At the rVV10 level, Na2MnGe2Se6 (space group I4/mcm) shows a formation energy of -0.53 eV/atom. At the r2SCANh level, CePt (space group Cmcm) shows a formation energy of -1.36 eV/atom. When it is measured, the formation enthalpy is -207.6 kJ/mol (298 K, high temperature calorimetry). According to PBE+D3, α-copper(I) gallium oxide (remark: the highest polar mode's) has a TO phonon at Γ of 607 cm⁻¹. According to vdW-DF2, Tl<sub>2</sub>Hg<sub>3</sub>Se<sub>4</sub> (space group C2/c) has a calculated band gap of 0.95 eV. In experiments on it, the optical gap is 1.57 eV (at an unstated temperature). At the BEEF-vdW level, zircon (ZrSiO<sub>4</sub>) shows an isotropic shear modulus of 97.5 GPa, an isotropic Young's modulus of 252 GPa, an isotropic Poisson's ratio of 0.292, an elastic constant C11 of 368 GPa, an elastic constant C12 of 54.1 GPa and an elastic constant C13 of 141 GPa. Experiment gives it a shear modulus of 98.5 GPa (zircon, 293 K, resonant ultrasound spectroscopy), a Young's modulus of 195 GPa (zircon, 298 K), a Poisson's ratio of 0.25 (zircon, 298 K), a C11 of 424.3 GPa (zircon, single crystal, 298 K, nonmetamict), a C12 of 70.3 GPa (zircon, single crystal, set iii of three) and a C13 of 149 GPa (zircon, single crystal, 298 K, nonmetamict). According to vdW-DF2, Mn3Ta2O8 (space group I41/a) has a volume of 12.9 Å³/atom. Experiment gives Mn3Ta2O8 (I41/a) a volume of 11.81 Å³/atom (100 K, diffraction). At the r2SCAN+D4 level, Li2EuGeS4 (space group I-42m) (remark: in its own antiferromagnetic order) shows a net magnetic moment of 0.00 μB/atom. According to AM05, EuCdGeS<sub>4</sub> (space group Ama2) (remark: in its own antiferromagnetic order) has a net magnetic moment of 0.00 μB/atom. According to RPBE, chalcopyrite AgFeSe2 (space group I-42d) (remark: in its own antiferromagnetic order) has a net magnetic moment of 0.00 μB/atom. At the G0W0@PBE level, wurtzite BeO (space group P63mc) (on the r2SCAN structure) shows a calculated band gap of 10.78 eV. Experimentally, it has a band gap of 10.5 eV (wurtzite, approximate value). At the vdW-DF2 level, face-centered cubic elemental lead shows an isotropic shear modulus of 8.37 GPa, an isotropic Young's modulus of 23.1 GPa, an isotropic Poisson's ratio of 0.378, an elastic constant C11 of 37.9 GPa, an elastic constant C12 of 28.4 GPa and an elastic constant C13 of 28.4 GPa. As measured, it has a shear modulus of 5.4 GPa (polycrystal, rolled), a Young's modulus of 16 GPa (thin rod), a Poisson's ratio of 0.441 (291 K), a C11 of 48.8 GPa (fcc, 300 K) and a C12 of 41 GPa (single crystal, 298 K). According to r2SCAN0, spinel tritin tetranitride (space group Fd-3m) has an elastic constant C33 of 320 GPa, an elastic constant C44 of 157 GPa and an elastic constant C66 of 157 GPa. At the revPBE+D3 level, CrOCl (chromium(III) oxide chloride) (space group Pmmn) (remark: in its own antiferromagnetic order) shows a net magnetic moment of 0.00 μB/atom. At the DFT-PBE level, CdI2-type vanadous chloride (space group P-3m1) shows a volume of 24.7 Å³/atom. According to r2SCANh, C40 tantalum disilicide (space group P6<sub>4</sub>22) has a formation energy of -0.50 eV/atom. Experiment gives TaSi2 (P6422) a formation enthalpy of -119.3 kJ/mol (hexagonal). At the r2SCANh level, rock-salt rubidium fluoride (space group Fm-3m) shows a volume of 22.2 Å³/atom. Measurements on it find a volume of 22.43 Å³/atom (diffraction). At the HSE06, corrected for spin-orbit coupling level, alpha-thorium dicarbide shows a formation energy of -0.30 eV/atom. In experiments on ThC2 (C2/c), the formation enthalpy is -117.2 kJ/mol (monoclinic, 298 K). According to revPBE+D3, hcp elemental terbium has a bulk modulus of 40 GPa. In the lab, it shows a bulk modulus of 38.4 GPa (298 K). At the hybrid DFT (HSE06) level, alpha-manganous sulfide shows a spin moment of Mn of 4.43 μB. In experiments on it, the ordered moment is 5 μB (α, for Mn, 4.2 K). At the r2SCAN+U level, layered lithium cobalt dioxide shows a highest phonon at Γ with LO-TO splitting of 713 cm⁻¹. According to PBE+D3, Cd<sub>4</sub>As<sub>2</sub>I<sub>3</sub> (space group Pa-3) has a lattice constant a of 13.010 Å. As measured, it has a = 12.993 Å (diffraction). At the optB88-vdW level, melonite (nickel ditelluride) shows a volume of 23.4 Å³/atom. When it is measured, the volume is 22.94 Å³/atom (diffraction). At the B3LYP level, Ba<sub>2</sub>B<sub>10</sub>O<sub>17</sub> (space group P-1) (remark: it relaxed far from the starting structure) shows a lattice constant a of 6.798 Å, a lattice constant b of 10.176 Å, a lattice constant c of 10.296 Å, a cell angle α of 75.04 degrees, a cell angle β of 82.41 degrees and a cell angle γ of 71.97 degrees. At the r2SCAN0 level, stibnite Sb2S3 (space group Pnma) shows an elastic constant C33 of 31.5 GPa, an elastic constant C44 of 27.0 GPa and an elastic constant C66 of 6.6 GPa. At the PBE+D3 level, orthorhombic LuFeO3 (space group Pnma) (remark: in its own antiferromagnetic order) shows a net magnetic moment of 0.00 μB/atom. Measurements on LuFeO3 (Pnma) find a saturation moment per atom of 0.0108 μB (orthoferrite, in a saturating field, weak ferromagnetic moment of canted antiferromagnet). According to PBE0, SmCrO3 (space group Pnma) (remark: 4f moments left out) has a spin moment of Cr of 2.40 μB. According to G0W0@r2SCAN, plus r2SCAN's shift by spin-orbit coupling, tetragonal TlInTe2 (space group I4/mcm) (on the r2SCAN+rVV10 structure) has a calculated least direct gap of 1.20 eV. At the optB86b-vdW level, Ta<sub>4</sub>AlC<sub>3</sub> MAX phase shows a bulk modulus of 243 GPa. In experiments on it, the bulk modulus is 261 GPa (high-pressure X-ray diffraction). According to HSEsol, rock-salt lanthanum monosulphide has a TO phonon at Γ of 274 cm⁻¹. According to PBE+D3, B1 lithium bromide has a highest phonon at Γ with LO-TO splitting of 344 cm⁻¹ and a LO phonon at Γ of 344 cm⁻¹. Measurements on it find a zone-centre LO phonon of 325 cm⁻¹ (NaCl type, infrared reflectivity oscillator fit). According to BEEF-vdW, Fe<sub>2</sub>(SeO<sub>3</sub>)<sub>3</sub> (iron(III) selenite) (space group P6<sub>3</sub>/m) has a spin moment of Fe of 3.71 μB. At the hybrid DFT (HSE06) level, RbPSe<sub>6</sub> (space group Pca2<sub>1</sub>) shows a formation energy of -0.39 eV/atom.